Calculated properties

tungsten triselenide (WSe<sub>3</sub>) in Im-3, (001) plane strained biaxially by -3%; r2SCAN meta-GGA; V/N: 21.3 Å³ per atom
V<sub>3</sub>Se<sub>2</sub> in I4/mmm; rVV10; V/N: 17.0 Å³ per atom
NaIn2I3 in Immm, -3% biaxial strain in the (010) plane; r2SCAN meta-GGA; static k value: 19.1
Sn<sub>2</sub>GeSi<sub>5</sub> in P-42m; PET-MAD-S 1.6 (machine-learned potential); min. optical phonon freq. at Γ (imag. as negative): 73.44 cm^-1
Na<sub>3</sub>TiF<sub>7</sub> in R3m; DFT (PBEsol); theoretical density: 2.912 g/cm3; mean distance to the closest neighbouring atom: 2.017 Å; cell length a: 7.240 Å; c-axis lattice parameter: 9.413 Å; average distance from Na to its 9 nearest neighbors: 2.634 Å
BaSrSi in F-43m; LC-ωPBE; calculated lowest direct bandgap: 4.607 eV
niobium monosulfide (NbS) in P-6m2; DFT (PBEsol); bulk resistivity × MFP, basal plane: 9.358 10⁻¹⁶ Ω m²; bulk resistivity × MFP, c direction: 6.124 10⁻¹⁶ Ω m²; energy relative to the NiAs-type phase: 18.40 meV per atom
TaTiHfNb<sub>3</sub>Si<sub>4</sub> in Pm; r2SCAN meta-GGA; V/N: 16.0 Å³ per atom
Hg<sub>2</sub>Cu<sub>3</sub>S<sub>3</sub>Te<sub>2</sub> in R3m; MACE-MPA-0 (machine-learned potential); V/N: 23.9 Å³ per atom
fluorosulfuryl azide (N<sub>3</sub>SO<sub>2</sub>F) in Cc, at p = 1 GPa; rVV10; min. optical phonon freq. at Γ (imag. as negative): 54.72 cm^-1
TlCdInI5Br in P1; HSE06 hybrid DFT; theoretical density: 5.008 g/cm3; mean distance to the closest neighbouring atom: 2.916 Å; cell length a: 7.500 Å; b-axis lattice constant: 7.489 Å; c-axis lattice parameter: 7.727 Å; average distance from Br to its 2 nearest neighbors: 2.789 Å
ScInW<sub>2</sub>O<sub>8</sub> in P-3m1, at p = 8 GPa; r2SCAN meta-GGA; min. optical phonon freq. at Γ (imag. as negative): -91.91 cm^-1; average electronic part of the relative permittivity: 3.931; isotropically averaged refractive index n(λ → ∞): 1.983; optical birefringence (extraordinary minus ordinary): -0.131
B2Al4AsSb5 in P3m1, +2.25% shear strain between [0001] and [1-100]; DFT-LDA; calculated energy band gap: 0.00 eV
CaMg3O2S2 in C2; r2SCAN+rVV10; heat of formation: -2.32 eV/atom
Au<sub>2</sub>Cu<sub>2</sub>TiS<sub>4</sub> in I-42m, cell parameters taken from Ag<sub>2</sub>Cu<sub>2</sub>TiS<sub>4</sub>; evGW0@r2SCAN; calculated lowest direct bandgap: 1.304 eV
LaPdGa<sub>5</sub> in P4/mmm; DFT (PBEsol); min. optical phonon freq. at Γ (imag. as negative): 60.24 cm^-1; basal-plane ρ<sub>e</sub>-ph at 300 K: 21.95 μΩ·cm; phonon resistivity ρ<sub>ph</sub> parallel to c at T = 300 K: 37.34 μΩ·cm; e-ph coupling constant: 0.714; electron mean free path at 300 K: 5.164 nm
In<sub>2</sub>GaAsP<sub>2</sub> in I-4m2; r2SCAN meta-GGA; V/N: 24.7 Å³ per atom
TaSi3CGe3 in R3m; r2SCAN meta-GGA; V/N: 18.8 Å³ per atom
scandium antimonide (ScSb) in P6<sub>3</sub>/mmc, at p = 0.5 GPa; HSE06 hybrid DFT; calculated energy band gap: 0.00 eV
Cd<sub>4</sub>Zn<sub>2</sub>Se<sub>2</sub>Te<sub>3</sub>S in P1; HSE06 hybrid DFT; V/N: 29.2 Å³ per atom
BaRu2BGe2 in P4/mmm; r2SCAN meta-GGA; V/N: 18.5 Å³ per atom
CuAu-type NbIr, (110) plane strained biaxially by -1.6%; DFT (PBEsol); V/N: 15.4 Å³ per atom; vs observed: unstrained NbIr (P4/mmm): volume 15.66 Å³/atom (diffraction)
W<sub>6</sub>MoSn in Pm-3; PET-MAD-S 1.6 (machine-learned potential); G<sub>H</sub>: 101.0 GPa; Hill Young's modulus E<sub>H</sub>: 263.2 GPa; elastic stiffness coefficient c<sub>11</sub>: 430.3 GPa; elastic stiffness coefficient c<sub>12</sub>: 118.3 GPa; elastic stiffness coefficient c<sub>44</sub>: 75.00 GPa; ν<sub>VRH</sub>: 0.303
CuAu-type copper gallium telluride; PET-OMAD-S+D3(BJ) (machine-learned potential); V/N: 25.9 Å³ per atom